Formula  Space group  Case  Method  Remark  Volume per atom [Å^3/atom]  experimental value
lithium hexafluoroniobate (LiNbF<sub>6</sub>)  R-3  -  DFT-PBE  -  15.4  -
HfZr<sub>5</sub>Au<sub>2</sub>Ag  Fmm2  +3% equibiaxial strain in (001)  DFT-PBEsol  -  20.7  -
TiTaCAl  R3m  ε_[11-20] = +3%, uniaxial  DFT-PBE  -  14.5  -
LiW<sub>2</sub>O<sub>4</sub>  Fd-3m  -  PET-OMat-S (machine-learned potential)  -  13.1  -
Hf<sub>3</sub>ZrSi<sub>4</sub>S<sub>4</sub>  I4mm  +1.6% equibiaxial strain in (100)  CHGNet 0.3.0+D3(BJ) (machine-learned potential)  -  16.7  -
olivine MgCoSiO<sub>4</sub>  -  -  PBE+U  -  10.7  -
fcc copper  -  -  DFT (r2SCAN)  -  11.5  volume 11.49 Å³/atom (180 K, diffraction)
Pd2CuSb  P-6m2  -  PET-MAD-S 1.6 (machine-learned potential)  -  18.1  -
LiH  Fm-3m  -  DFT (r2SCAN)  -  8.0  volume 8.16 Å³/atom (diffraction)
Ni<sub>3</sub>Ga  Pm-3m  -  DFT-PBEsol  -  11.0  -
sphalerite-type cadmium telluride  -  -  MACE-MPA-0 (machine-learned potential)  -  36.8  volume 34.01 Å³/atom (diffraction)
MnFe2Pd4Ni5  Pmm2  +2.4% biaxial strain in the (100) plane  DFT-PBEsol  -  12.5  -
B11 TiAg  -  -0.75% equibiaxial strain in (001)  PET-OMAD-S (machine-learned potential)  -  16.4  unstrained TiAg (P4/mmm): volume 17.17 Å³/atom (diffraction)
silicon carbide (SiC)  P-6m2  -  DFT (LDA)  -  8.9  SiC (R3m): volume 10.33 Å³/atom (diffraction)
Hf<sub>2</sub>Nb<sub>2</sub>CN<sub>3</sub>  Pm  +1.5% equibiaxial strain in (001)  PET-OMat-S (machine-learned potential)  -  11.8  -
TaBi<sub>2</sub>SbO<sub>10</sub>  P4mm  -  MACE-MPA-0 (machine-learned potential)  doubtful: it relaxed to a cell whose proportions differ from the given one's by over 8%  22.6  -
PbBi<sub>2</sub>SnO<sub>6</sub>  R32  2.5 GPa  PET-OMAD-S (machine-learned potential)  -  16.0  -
r-BN  R3m  -  rev-vdW-DF2  -  8.8  BN (F-43m): volume 5.91 Å³/atom (diffraction)
CrTiN<sub>2</sub>  R-3m  -  DFT-PBEsol  -  8.8  -
ordered GaP<sub>0.5</sub>Sb<sub>0.5</sub>  R3m  -3.6% equibiaxial strain in (11-20)  DFT-PBE  -  24.1  -
C54-titanium disilicide  -  ε_[100] = -1.5%, uniaxial  DFT-PBE  -  14.1  unstrained TiSi2 (Fddd): volume 14.14 Å³/atom (diffraction)
BiSbTe<sub>2</sub>  P3m1  -  PBE+D3(BJ)  -  32.9  -
CdHgZn<sub>3</sub>Te<sub>5</sub>  Cm  ε_[001] = +1%, uniaxial  Stillinger-Weber (force field)  -  30.5  -
SrAl<sub>2</sub>PbO<sub>6</sub>  Imm2  -  DFT-PBE  -  11.1  -
ScIn<sub>2</sub>GaO<sub>6</sub>  R-3  ordered R-3 structure with 100% unlike-atom pairs  DFT-PBE  -  12.1  -
Pb<sub>2</sub>Mg<sub>3</sub>S<sub>4</sub>Se  Imm2  -  DFT-PBEsol  -  27.5  -
ordered Mg<sub>0.5</sub>Zn<sub>0.5</sub>O  R-3m  -  MACE-MPA-0 (machine-learned potential)  -  9.9  -
TiMo  Cmmm  -  DFT (r2SCAN)  -  15.8  -
Hf3ZrO8  Cmmm  at 2.5 GPa  DFT (r2SCAN)  -  10.6  -
HfTi<sub>3</sub>Ge<sub>2</sub>Si<sub>6</sub>  P2  -0.75% equibiaxial strain in (001)  DFT-PBE  -  15.0  -
NiCu  P-6m2  -  DFT-PBE  -  11.4  -
RuPtNi<sub>2</sub>Si<sub>4</sub>  Pm  -  DFT-PBEsol  -  13.0  -